Computed values

[r2SCAN] BaMn2Sb2 in I4/mmm: atomic volume = 28.2 A^3/atom
[r2SCAN+U] Sr7Mn3F20 in R-3m: atomic volume = 14.8 A^3/atom
[r2SCANh] rhombohedral sodium azide: atomic volume = 14.3 A^3/atom
[r2SCAN+rVV10] CaCuAlP2 in P3m1: atomic volume = 18.3 A^3/atom
[r2SCAN] Cs2HgF2 in P4/nmm: atomic volume = 28.6 A^3/atom
[r2SCAN+D4] HSF in P2_1: atomic volume = 12.3 A^3/atom
[PBE] NbVCo2Sb2 in I-42d: atomic volume = 17.3 A^3/atom
[PBE0] BaPbHgF6 in P-6: atomic volume = 15.3 A^3/atom
[r2SCAN] Ra2Fe2O5 in I4/mmm: atomic volume = 15.2 A^3/atom
[r2SCAN+U+rVV10] Mn3ScO6 in P1: atomic volume = 10.6 A^3/atom
[r2SCAN+U+rVV10] FePCl8 in Pbcm: atomic volume = 27.7 A^3/atom
[r2SCAN] KMn2CuAs2 in I4/mmm: atomic volume = 23.0 A^3/atom
[r2SCAN+rVV10] PdZr2S4 in Pm, nonmagnetic calculation: atomic volume = 20.7 A^3/atom
[r2SCAN] U3HfN4 in I4/mmm: atomic volume = 13.8 A^3/atom
[PBE] NaCr3Se3S2 in P2_1/m: atomic volume = 19.9 A^3/atom
[r2SCAN+rVV10] lead fluoride (PbF2) in P6_3/mmc: atomic volume = 14.6 A^3/atom [experimental value: PbF2 (Fm-3m): volume 17.46 Å³/atom (diffraction)]